Computed values

| formula | space group | system | method | remark | highest spin moment of any atom [Bohr magnetons] | experiment |
|---|---|---|---|---|---|---|
| CdCl2-type Cl2Co | - | atomically thin sheet, 4 layers thick | vdW-DF-cx | - | 2.459 | - |
| Al2CuO4 | Fd-3m | - | vdW-DF-cx | - | 0.602 | - |
| (001)-oriented AlCo surface | C2/m | 3.9 Å thin film | DFT-PBEsol | doubtful | 0.468 | - |
| alpha-CrO4Sr2 | - | - | DFT-PBEsol | doubtful | 1.461 | - |
| CrMnAs2 | - | (010) film, about 12 Å thick (on the ordered crystal's own axes), with Fe for the outermost Cr | DFT-PBEsol | doubtful | 2.051 | - |
| NiHfO3 | R-3 | - | DFT-PBE | - | 1.572 | - |
| HfO3Pb | Pbam | In_Pb (4-fold site), 1-in-8 replacement | DFT-PBE | - | 0.674 | - |
| NiPS3 | C2/m | - | rVV10 | - | 1.178 | ordered moment 1.05 μB (for Ni, by neutron diffraction) |
| CoNb2O6 | C2/m | - | DFT-PBEsol | - | 2.425 | - |
| Ga5AlN6 | Cm | neutral Ga vacancy (site 2 of 5), 36-atom cell | DFT-PBEsol | - | 0.443 | - |
| EuZn2As2 | P-3m1 | - | DFT-PBEsol | - | 6.730 | ordered moment 7.33 μB (single crystal, for Eu, 4 K, single-crystal neutron diffraction) |
| HfO4Sn | Cmmm | N_O (next to 1 Hf and 2 Sn), 1-in-16 replacement | DFT-PBEsol | doubtful | 0.297 | - |
| FeKTe2 | C2/c | Cd_Fe, +3% biaxial strain in the (010) plane, 1/8 doping | DFT-HSE06 | - | 3.561 | - |
| perovskite F3MnRb | Pm-3m | - | DFT-PBE | - | 4.171 | - |
| ordered Ge1.5Si1.5N4 | R3 | V_Si (q = 0), supercell of 28 atoms | DFT-PBE | doubtful | 0.493 | - |
| MnPtSe2S2 | - | sheet | PBE+U | - | 3.524 | - |
| CoCO3 | R-3c | - | mBJ | not the ground state | 2.821 | - |
| (001)-oriented F2V surface | P42/mnm | 4.9 Å thin film | DFT-PBE | - | 2.634 | - |
| Sn3Si15Ge17Sb | R3m | - | DFT-r2SCAN | doubtful | 0.013 | - |
| ScAlN2 | P4/mmm | neutral Sc vacancy, 64-atom cell | r2SCAN+rVV10 | - | 0.487 | - |
| NNb | - | thin (10-10)-oriented layer, ~10 Å thick, outermost Nb replaced by Mo | DFT-PBEsol | doubtful | 0.872 | - |
| NaCoOTe | R3m | (11-20) surface, 9.8 Å film | DFT-r2SCAN | doubtful: the cells may differ in a second way, such as a distortion that only some of them made, so their differences needn't come from the stated change | 2.153 | - |
| trirutile CoO6Ta2 | - | - | DFT-PBEsol | - | 2.548 | - |
| R-MnO2 | - | - | DFT-r2SCAN | not the ground state | 2.483 | MnO2 (rutile, P42/mnm): ordered moment 2.34 μB (for Mn, neutron scattering) |